DFT results

When cadmium monoxide (110) (space group Fm-3m, No. 225) (film thickness 20.3 Å) is calculated with DFT-PBE, the electron work function is 4.96 eV. When bulk HfO2 (phase not stated) is measured, the band gap is 5.8 eV (approximate). When the (100) surface of HfO2 (space group Pca21) (10.5 Å film) is calculated with DFT-HSE06 (remark: doubtful: the cells may differ in a second way, such as a distortion that only some of them made, so their differences needn't come from the stated change), the computed bandgap is 5.63 eV. When Nb2AsP (010) (space group Imm2, No. 44) (film thickness 8.5 Å) is calculated with DFT-PBE, the electron work function is 4.55 eV. We ran DFT-PBEsol on TiAl2GaO6 (space group R3, No. 146) and found that its density is 4.731 g/cm^3, its mean nearest-neighbour distance is 1.904 Å, its lattice parameter along the a axis is 4.937 Å, its c-axis length is 13.35 Å, its Al–neighbour distance averaged over the 6 closest atoms is 1.935 Å and its Ga–neighbour distance averaged over the 6 closest atoms is 2.015 Å. When MoNiSi (space group F-43m, No. 216) is calculated with DFT-PBE, the heat of formation is 0.02 eV/atom. We ran PET-OMAD-S (machine-learned potential) on InGaSTe (space group C2) and found that its mean atomic volume is 26.2 Å^3/atom. When a neutral W vacancy in AlWCN (space group P3m1) (36-atom cell) is calculated with DFT-r2SCAN, the mean density of states in a window of roughly ±0.4 eV centred on EF is 0.305 states/eV per atom. When an In_W center in a sheet of WSeTe (substituted fraction x = 1/12) is calculated with vdW-DF-cx (remark: doubtful), the electron work function is 5.02 eV. When AuFeCr2Te6 (space group R3, No. 146) is calculated with rVV10, the mean density of states in a window of roughly ±0.4 eV centred on EF is 0.660 states/eV per atom, the near-EF spin polarization is -17.58 % and the largest single-site spin moment (m_max) is 2.890 μ_B. When perovskite barium zirconium trisulfide (001) (space group Pnma, No. 62) (film thickness 10.5 Å) is calculated with DFT-HSE06 (remark: doubtful: a label or description may not fit the structure that was computed), the E_vac − E_CBM is 4.50 eV. We ran DFT-PBEsol on PtPd2 (001) (space group I4/mmm, No. 139) (film thickness 5.9 Å) and found that its electron work function is 5.16 eV. Experimentally, Cu2O (cuprite, Pn-3m) has an electron affinity of 3.1 eV (300 K, approximate). When cuprite red copper oxide (111) (film thickness 7.3 Å) is calculated with DFT-PBEsol, the E_vac − E_CBM is 4.31 eV. We ran DFT-PBEsol on a V_As[0] center (site 4 of 6) in In2Al5PAs6 (space group P1, No. 1) (28 atoms per supercell) (remark: doubtful) and found that its total spin moment per cell is 0.283 μ_B and its largest single-site spin moment (m_max) is 0.022 μ_B. As measured, BP (F-43m) has a smallest direct gap of 4.25 eV (film, photo- and electroreflectance). When the (110) surface of zinc-blende BP (space group F-43m) (6.4 Å film) is calculated with HSE06@PBE, the computed direct band gap is 2.337 eV. In the lab, CsI3 (Pnma) shows a volume of 47.45 Å³/atom (diffraction). We ran MACE-MPA-0 (machine-learned potential) on CsI3 (space group Pnma) and found that its mean atomic volume is 53.7 Å^3/atom. Experimentally, GeSe (Pnma) has a band gap of 1.26 eV (nanostructure, 4 layers, diffuse reflectance). When a two-dimensional (2D) nanosheet of α-germanium(II) selenide (space group Pnma, No. 62) (3 layers thick) is calculated with HSE06@PBE, the computed bandgap is 1.35 eV. We ran DFT (LDA) on HfTi (space group C2/m) and found that its computed bandgap is 0.00 eV. When a N_S center (6-fold site) in Rb2GeS3 (space group C2/m, No. 12) (dopant: N, 5.56%) is calculated with HSE06@PBE (remark: doubtful), the computed largest energy gap near the Fermi level is 2.314 eV. We ran DFT-PBEsol on a Li_i[0] center in GaAlAs2 (space group P1, No. 1) (36 atoms per supercell) and found that its maximum atomic displacement in the host lattice is 0.062 Å. We ran r2SCAN+D3(BJ) on a sheet of BiSbTe3 (space group R3m) (2 layers) (remark: doubtful) and found that its ionization energy is 4.86 eV. We ran DFT-PBE on wurtzite SiGe (10-10) (space group P6_3mc, No. 186) (6.8 Å slab, dangling bonds saturated with H) and found that its ionization energy is 4.58 eV. We ran PBE+D3(BJ) on In3Sb3SeTe2S6 (space group Cm, No. 8) and found that its heat of formation is -0.40 eV/atom. When VCoSi (100) (space group Pnma, No. 62) (film thickness 8.8 Å) is calculated with BLYP (remark: doubtful: it includes the strain energy of another functional's geometry), the surface energy is 2.35 J/m^2. When SrCaMg2O8 (space group P-1) is calculated with DFT-PBEsol, the density is 3.673 g/cm^3, the mean nearest-neighbour distance is 1.726 Å, the lattice parameter along the a axis is 5.033 Å, the b lattice parameter is 5.161 Å, the c-axis length is 5.297 Å and the Ca–neighbour distance averaged over the 6 closest atoms is 2.330 Å.